Computed values

monoclinic HfO2(010) surface, 10.3 Å thick film
functional: HSE06@PBE
computed E_gap: 3.28 eV
expt.: bulk HfO2 (P21/c): band gap = 5.9 eV

HfZrTiN3 (Imm2)
functional: DFT (LDA)
computed E_gap: 0.00 eV

Cd2ZnSTe2 (No. 44)
functional: HSE06@PBE
computed E_gap: 1.46 eV

AlSi2 (No. 166)
functional: DFT-r2SCAN
computed E_gap: 0.00 eV

Nb2AsP(010) surface (No. 7), 4.8 Å thick film
functional: PBE0
computed E_gap: 0.00 eV

GaAl4P5(11-20) surface (No. 160), 7.8 Å thick film
functional: SCAN
computed E_gap: 1.68 eV

CuPt-type InAlP2(11-20) surface, 8.0 Å thick film
functional: HSEsol
computed E_gap: 2.05 eV
expt.: In0.5Al0.5P (zincblende random alloy, F-43m): smallest direct gap = 2.6 eV (film, low-temperature optical absorption)

B2CTe (No. 156)
functional: vdW-DF2
computed E_gap: 0.00 eV

Sb3GaSe4Te2 (No. 8), ultrathin sheet, N = 2 layers
functional: r²SCAN+D3(BJ)
computed E_gap: 0.24 eV

NaCl-type SnSe
functional: HSEsol
computed E_gap: 0.18 eV
expt.: SnSe (Pnma): band gap = 0.9 eV (indirect)

InGaN2 (No. 8)
functional: PBE0@PBE
computed E_gap: 2.12 eV
expt.: In0.5Ga0.5N (alloy, wurtzite, P63mc): band gap = 1.75 eV (film, 295 K, optical absorption)

AgBiS2 (No. 166)
functional: DFT-HSE06
computed E_gap: 1.81 eV
expt.: AgBiS2 (phase not stated): band gap = 0.9 eV (reflectivity)

In3GaSb4 (No. 215)
functional: rev-vdW-DF2
computed E_gap: 0.00 eV

HfTa2C3, film, in (001) orientation,, ~10 Å thick ({110} of the parent cubic lattice), outermost Ta replaced by Nb
functional: DFT-PBEsol
computed E_gap: 0.00 eV

LiGaS2(110) surface (No. 122), 8.0 Å thick film
functional: HSE06@PBE
computed E_gap: 3.85 eV
expt.: bulk LiGaS2 (orthorhombic Pna21): band gap = 4.15 eV (single crystal, optical absorption)

Sb2Se3 (Pnma), sheet, 2 layers
functional: r²SCAN+D4
computed E_gap: 0.93 eV
expt.: bulk Sb2Se3 (Pnma): band gap = 1.15 eV